First-principles data

formula; symmetry; system; method; remark; result; experimental value
Au₂SnCuIn₂; C2; -; GGA-PBEsol; -; "density of states within about 0.2 eV of the Fermi energy 0.360 states/eV per atom; directionally averaged bare plasma frequency 6.451 eV; direction-averaged ρλ 11.39 10⁻¹⁶ Ω m²"; -
Fe₈Al; I4/mmm; -; PBEsol+SOC; -; "density of states within about 0.2 eV of the Fermi energy 1.064 states/eV per atom; largest on-site spin moment 2.313 Bohr magnetons; maximum absolute local orbital moment 0.072 Bohr magnetons"; -
rock salt hafnium(III) nitride; -; +1.6% strain applied along the [111] axis; optB88-vdW; -; "density of states within about 0.2 eV of the Fermi energy 0.309 states/eV per atom; mean Fermi speed 10.50 10⁵ m/s; ΔE vs. the undeformed cell 2.779 meV per atom; tension-positive uniaxial stress 4.849 GPa"; -
B2 CoGa; -; -; MS-PBEl; -; "density of states within about 0.2 eV of the Fermi energy 0.615 states/eV per atom; mean Fermi speed 2.308 10⁵ m/s"; -
WFeCoSi; F4̄3m; -; HSE; -; "density of states within about 0.2 eV of the Fermi energy 0.318 states/eV per atom; DOS spin polarization near E_F 82.81 %; Hill shear modulus 97.61 GPa; VRH-averaged elastic modulus E 258.5 GPa; C11 327.7 GPa; C12 204.1 GPa"; -
Zn₅SeTe₄; R3̄m; -; MVS; doubtful; density of states within about 0.2 eV of the Fermi energy 0.285 states/eV per atom; -
Sr3N2; P-3m1; -; revTPSS; -; density of states within about 0.2 eV of the Fermi energy 0.799 states/eV per atom; -
VW2N3; Cm; on the lattice of TaW2N3; AM05; -; density of states within about 0.2 eV of the Fermi energy 0.568 states/eV per atom; -
Hf3Te2; I4/mmm; +1.5% biaxial strain in the (001) plane, other dimensions held; HSE06+D3(BJ); -; "density of states within about 0.2 eV of the Fermi energy 0.343 states/eV per atom; average in-plane stress (tensile positive) 4.060 GPa"; -
Au₂HgSnS₃Te; Cm; -; WC; -; density of states within about 0.2 eV of the Fermi energy 0.114 states/eV per atom; -
InSnCu₄; F4̄3m; -; r²SCAN; doubtful; density of states within about 0.2 eV of the Fermi energy 0.230 states/eV per atom; -
Co3GeAl2; P4/mmm; -; r²SCAN+SOC; -; "density of states within about 0.2 eV of the Fermi energy 0.338 states/eV per atom; largest on-site spin moment 0.715 Bohr magnetons; maximum absolute local orbital moment 0.017 Bohr magnetons"; -
Ta2Cu; I4/mcm; -; r²SCAN; -; "density of states within about 0.2 eV of the Fermi energy 0.669 states/eV per atom; directionally averaged bare plasma frequency 3.594 eV; basal-plane Drude plasma energy ħω_p 3.487 eV; intraband plasma energy for polarisation parallel to the c axis 3.800 eV; direction-averaged ρλ 14.35 10⁻¹⁶ Ω m²; ρ_0λ within the basal plane 15.32 10⁻¹⁶ Ω m²"; -
La₂YTi; Pmmm; lattice fixed to that of La₂YSc; r²SCAN+SOC; -; density of states within about 0.2 eV of the Fermi energy 1.367 states/eV per atom; -
ZrTiCuIn; P4mm; -; WC; -; density of states within about 0.2 eV of the Fermi energy 0.858 states/eV per atom; -
inverse Heusler Mn₂FeGa; F4̄3m; (001)-plane biaxial strain: -3%, cell clamped out of plane; GGA-PBEsol; doubtful; "density of states within about 0.2 eV of the Fermi energy 1.070 states/eV per atom; mean Fermi speed 1.327 10⁵ m/s; DOS spin polarization near E_F 83.57 %; largest on-site spin moment 2.239 Bohr magnetons; ΔE vs. the undeformed cell 28.01 meV per atom; average in-plane stress (tensile positive) -14.24 GPa"; -
MgHgS₂; I4₁/amd; -; r²SCAN; -; density of states within about 0.2 eV of the Fermi energy 0.138 states/eV per atom; -
scandium diboride; P6/mmm; lattice fixed to that of AlB₂; GGA-PBEsol; -; "density of states within about 0.2 eV of the Fermi energy 0.277 states/eV per atom; mean Fermi speed 6.416 10⁵ m/s; Hill shear modulus 280.6 GPa; VRH-averaged elastic modulus E 659.0 GPa; C11 735.1 GPa; C12 121.5 GPa"; -
SrZn2GaGe; I4mm; -; PBEsol+D3(BJ); -; density of states within about 0.2 eV of the Fermi energy 0.230 states/eV per atom; -
Sc₂VZn; P4/mmm; lattice fixed to that of Sc₂NbZn; GGA-PBEsol; -; density of states within about 0.2 eV of the Fermi energy 1.213 states/eV per atom; -
Rh₇Ga; Fm3̄m; +0.8% strain applied along the [001] axis; r²SCAN+rVV10+SOC; -; "density of states within about 0.2 eV of the Fermi energy 0.988 states/eV per atom; ΔE vs. the undeformed cell 0.755 meV per atom; tension-positive uniaxial stress 2.151 GPa"; -
TaIn; P2₁3; -; LDA; -; density of states within about 0.2 eV of the Fermi energy 0.890 states/eV per atom; -
CoNi; R-3m; -; GGA-PBEsol; -; "density of states within about 0.2 eV of the Fermi energy 1.075 states/eV per atom; mean Fermi speed 3.468 10⁵ m/s; DOS spin polarization near E_F -70.77 %; largest on-site spin moment 1.668 Bohr magnetons"; CoNi (alloy, Fm-3m): ordered moment = 1.8 μB (for Co, neutron diffuse scattering)
BaSi2; I41/amd; -; HSE; -; density of states within about 0.2 eV of the Fermi energy 0.267 states/eV per atom; -
Rh₃CuNi₄; P4/mmm; lattice fixed to that of Rh₃CuAl₄; rev-vdW-DF2; -; "density of states within about 0.2 eV of the Fermi energy 1.833 states/eV per atom; DOS spin polarization near E_F -8.04 %; largest on-site spin moment 0.450 Bohr magnetons"; -
Y2Cu2Sn; Cmmm; -; HISS; -; density of states within about 0.2 eV of the Fermi energy 0.525 states/eV per atom; -
MgAg2In; Fm-3m; -; HISS; -; "density of states within about 0.2 eV of the Fermi energy 0.174 states/eV per atom; mean Fermi speed 16.66 10⁵ m/s"; -
MgMoBr₆; R3̄; -; r²SCAN; -; "density of states within about 0.2 eV of the Fermi energy 0.372 states/eV per atom; DOS spin polarization near E_F 100 %; Hill shear modulus 18.41 GPa; VRH-averaged elastic modulus E 45.25 GPa; C11 47.52 GPa; C12 12.35 GPa"; -
CaPtAu₂; P4/mmm; -; rev-vdW-DF2; -; "density of states within about 0.2 eV of the Fermi energy 0.170 states/eV per atom; mean Fermi speed 8.375 10⁵ m/s"; -
VRe; Pm3̄m; -; optB88-vdW; -; "density of states within about 0.2 eV of the Fermi energy 0.479 states/eV per atom; mean Fermi speed 5.206 10⁵ m/s"; -
HfGe; Cmcm; -; LDA; -; density of states within about 0.2 eV of the Fermi energy 0.348 states/eV per atom; -
Sr2Cd4AlInSi2; C2; on the lattice of Sr2Zn4AlInSi2; HSE12; -; density of states within about 0.2 eV of the Fermi energy 0.170 states/eV per atom; -